First-principles data

[r2SCAN+rVV10] CaMnCl4 [No. 10], two-dimensional crystal, 1 ML: largest atomic spin magnetic moment = 4.579 μ_B
[LDA] MgGa [No. 2]: electronic DOS in a window of about ±0.4 eV centered on the Fermi energy = 0.312 states/eV per atom
[HSE06] BP [No. 42]: calculated band gap = 0.6 eV [expt.: BP (adamantine, F-43m): band gap 2.0 eV (300 K)]
[LDA] NiCu5 (010) surface [No. 38], film thickness 7.5 Å: work function Φ = 4.7 eV
[PBEsol] Ta2TiC3 [No. 164], V_Ta[0] defect (site 2 of 2), simulation box of 48 atoms: electronic DOS in a window of about ±0.4 eV centered on the Fermi energy = 0.273 states/eV per atom
[PBEsol] Mg2IrSi2 [No. 127]: volume = 16 Å³/atom
[r2SCAN] Ba7SrPd2Au6 [Fmm2]: mean bond length at the Ba site for 7-fold coordination = 3.397 Å
[SevenNet-0 (machine-learned potential)] In4Ga4As3Sb5 [No. 25], S_As defect (site 3 of 3), on 1 of 6 sublattice sites: substitutional energy = -0.3 eV
[LDA] MgTiPd14 [No. 123]: electronic DOS in a window of about ±0.4 eV centered on the Fermi energy = 1.094 states/eV per atom
[HSE12] ordered ScAs0.25Sb0.75 [No. 65]: electronic DOS in a window of about ±0.4 eV centered on the Fermi energy = 0.103 states/eV per atom
[optPBE-vdW] Fe3Pd5 [No. 65]: electronic DOS in a window of about ±0.4 eV centered on the Fermi energy = 0.871 states/eV per atom, degree of spin polarisation around EF = -60.10 %, largest atomic spin magnetic moment = 3.014 μ_B
[r2SCAN] Fe3Si [No. 225] (remark: doubtful): volume = 11 Å³/atom [expt.: volume 11.34 Å³/atom (diffraction)]
[r2SCAN+D3(BJ)-ATM+SOC] NbS [No. 164], Sn_Nb defect, on 1 of 18 sublattice sites (remark: doubtful: it includes the strain energy of another functional's geometry): substitutional energy = 3.4 eV
[HSE06] YSc2Ga3N6 [No. 12]: calculated largest Eg near the Fermi energy = 2.601 eV, calculated highest occupied to lowest unoccupied eigenvalue gap = 2.601 eV
[r2SCAN+SOC] Nb2RuTe4 [No. 12]: electronic DOS in a window of about ±0.2 eV centered on the Fermi energy = 0.413 states/eV per atom
[r2SCAN+rVV10] CaNi2In2 (010) surface [No. 12], film thickness 7.9 Å: E_surf = 1.3 J m⁻²
[LDA] Co2ZrSi2 [No. 139]: electronic DOS in a window of about ±0.4 eV centered on the Fermi energy = 0.592 states/eV per atom
[HSE06] InAlPSb (11-20) surface [No. 156], film thickness 6.3 Å: calculated minimum vertical band gap = 1.208 eV
[PBEsol] RhZn2Ga (010) surface [No. 11], film thickness 8.3 Å: electronic DOS in a window of about ±0.2 eV centered on the Fermi energy = 0.476 states/eV per atom
[GLLB-SC] MgCdS2 [Cm]: calculated band gap = 3.8 eV
[HSE06] Sr2Pt2In (100) surface [No. 15], film thickness 19.9 Å (remark: doubtful: it includes the strain energy of another functional's geometry): E_surf = 0.8 J m⁻²
[DD-RSH-CAM] β-KBH4, Sn_B defect, on 1 of 8 sublattice sites: calculated largest Eg near the Fermi energy = 3.606 eV, calculated highest occupied to lowest unoccupied eigenvalue gap = 2.900 eV, net spin magnetisation per cell = 1 μ_B, largest atomic spin magnetic moment = 0.036 μ_B
[PBEsol] KPdH [No. 63]: volume = 22 Å³/atom
[HSE06] Mg2YCu2Ge2 [No. 166], As_Ge defect, on 1 of 14 sublattice sites: electronic DOS in a window of about ±0.4 eV centered on the Fermi energy = 0.176 states/eV per atom